{"formula": "tetragonal Ta2NbSb", "sg": "#131", "case": "neutral antisite Nb on the Ta sublattice (NbTa), 32-atom cell", "xc": "PBEsol", "density of states within about 0.4 eV of the Fermi level [states/eV per atom]": 0.578}
{"formula": "tetragonal Ba2PdAu3Zn4", "sg": "#115", "xc": "PBEsol", "density of states within about 0.4 eV of the Fermi level [states/eV per atom]": 0.463}
{"formula": "Hf6HgBiPb", "sg": "P-6", "xc": "rMGGAC", "density of states within about 0.4 eV of the Fermi level [states/eV per atom]": 0.548}
{"formula": "Heusler TiCo2Sn", "sg": "#225", "experimental value": "ordered moment 1.03 μB (for Co, Moment per Co)", "xc": "PBEsol", "density of states within about 0.4 eV of the Fermi level [states/eV per atom]": 0.573, "spin polarisation near the Fermi level [%]": -2.98, "largest spin moment on one atom [μB]": 1.011}
{"formula": "TaPd2", "sg": "Immm", "case": "Pb substituting for Pd, 1 in 18", "xc": "r²SCAN", "density of states within about 0.4 eV of the Fermi level [states/eV per atom]": 0.510}
{"formula": "Hf2Pt3Se5Te5", "sg": "P1", "case": "neutral Li interstitial, 30-atom cell", "xc": "r2SCAN+D3(BJ)", "density of states within about 0.4 eV of the Fermi level [states/eV per atom]": 0.332}
{"formula": "tetragonal TaTi2Mo5", "sg": "#131", "xc": "HSE06", "density of states within about 0.4 eV of the Fermi level [states/eV per atom]": 0.888}
{"formula": "YbBi2O4Cl", "sg": "P4/mmm", "xc": "PBEsol", "density of states within about 0.4 eV of the Fermi level [states/eV per atom]": 0.503}
{"formula": "alpha-TiAu", "case": "Bi-on-Au substitution (BiAu), 25% Bi", "xc": "MN12-L", "density of states within about 0.4 eV of the Fermi level [states/eV per atom]": 0.960}
{"formula": "TiMo2AlC2 MAX phase", "xc": "r²SCAN", "remark": "doubtful: the average over energy may be far from the value at the Fermi level itself, and can even change the other way", "density of states within about 0.4 eV of the Fermi level [states/eV per atom]": 0.429}
{"formula": "cubic FrCrN2", "sg": "#227", "xc": "rMS-RPBEl", "density of states within about 0.4 eV of the Fermi level [states/eV per atom]": 0.402}
{"formula": "rhombohedral SrMg2Cu2Sn2", "sg": "#166", "case": "In-on-Mg substitution (InMg), 1 in 8", "xc": "PBEsol", "density of states within about 0.4 eV of the Fermi level [states/eV per atom]": 0.268}